Calculated properties

[MS2] ordered CdSe0.5S0.5 in #186: E_f = -0.59 eV per atom
[PET-MAD-S 1.6 (machine-learned potential)] GeSi2C2 in #160, +1.6% biaxial strain parallel to (0001): E_strained − E_unstrained = 6.522 meV/atom, half-trace of the in-plane stress tensor (compression negative) = 5.183 GPa
[WC] CdSnPBi in #160, lattice parameters set to CdSnPSb values: computed bandgap = 0.00 eV
[r2SCAN] Pt4GeV in #187, +2.4% biaxial strain parallel to (0001): net magnetic moment μ = 0.31 μ_B/atom
[r2SCAN+rVV10] TaMoTe4 in P2/m: E_f = -0.26 eV per atom
[MACE-MPA-0 (machine-learned potential)] La2CdGeO6 in P4/mmm: volume per atom = 13.4 Å3/atom
[rev-vdW-DF2] YGe2SbSe5 in #156: density = 5.491 g/cm3, mean nearest-neighbour distance = 2.792 Å, a-axis lattice constant = 4.038 Å, lattice parameter c = 16.07 Å, avg. NN distance at the Y site (6 neighbors) = 2.860 Å
[PBE0] Rb2Se in #225, lattice parameters set to Rb2S values: computed lowest direct band-gap energy E_dir = 4.227 eV
[MACE-MPA-0 (machine-learned potential)] GePb9 in R3m: bulk modulus B = 29 GPa
[r2SCAN] Fe3Sn in #225, AFM, alternating (110) planes: computed bandgap = 0.00 eV
[CHGNet 0.3.0 (machine-learned potential)] TaV2MoO6 in #146, -0.5% uniaxial strain parallel to [0001] (remark: doubtful: it relaxed to a cell whose proportions differ from the given one's by over 8%): E_strained − E_unstrained = 0.059 meV/atom, uniaxial tensile stress (negative in compression) = -0.320 GPa
[r2SCAN] In7P5As2 in #5, C2-ordered, unlike-pair fraction 52%: density = 4.962 g/cm3, mean nearest-neighbour distance = 2.570 Å, a-axis lattice constant = 13.33 Å, b = 5.964 Å, lattice parameter c = 9.427 Å, angle β between the conventional lattice vectors a and c = 98.14 degrees
[SevenNet-0 (machine-learned potential)] InGaAlSb3 in #44: volume per atom = 32.3 Å3/atom
[SevenNet-0 (machine-learned potential)] Cd3In2GeO8 in #8, +0.75% biaxial strain parallel to (001): volume per atom = 14.2 Å3/atom
[PBE] L12 Fe3Ni: DOS within ~0.2 eV of E_F = 1.360 states/eV per atom, average electron speed at the Fermi level = 2.648 10⁵ m/s, spin polarization near E_F = 16.66 %, maximum atom-resolved spin moment = 1.852 Bohr magnetons
[PBE] CoFe2 in #69, -2% biaxial strain parallel to (001) (remark: doubtful): DOS within ~0.2 eV of E_F = 0.646 states/eV per atom
[LDA] ZrN in #194: volume per atom = 11.9 Å3/atom; vs observed: ZrN (Fm-3m): volume 11.99 Å³/atom (diffraction)
[r2SCAN+D3(BJ)] Sb2S3 in #166, -1% biaxial strain parallel to (0001) (remark: doubtful: it includes the strain energy of another functional's geometry): E_strained − E_unstrained = 1.217 meV/atom
[HSE06] TiSnS4 in #119, under 3 GPa pressure: computed bandgap = 1.22 eV
[PBE] GaAlO3 in #161: density = 5.120 g/cm3, mean nearest-neighbour distance = 1.901 Å
[PBE+D3(BJ)] HfSnSSe3 in #156, -1.5% biaxial strain parallel to (0001): volume per atom = 23.8 Å3/atom
[WC] TiSi2 in #139, lattice parameters set to TiAl2 values: DOS within ~0.2 eV of E_F = 1.088 states/eV per atom, average electron speed at the Fermi level = 3.321 10⁵ m/s
[r2SCAN] AgGaTe2 in #122: bulk modulus B = 47 GPa; vs observed: bulk modulus 41.2 GPa (by x-ray diffraction under pressure, on a powder)
[PBEsol] Y2Sc3Al2N7 in R3m: volume per atom = 11.2 Å3/atom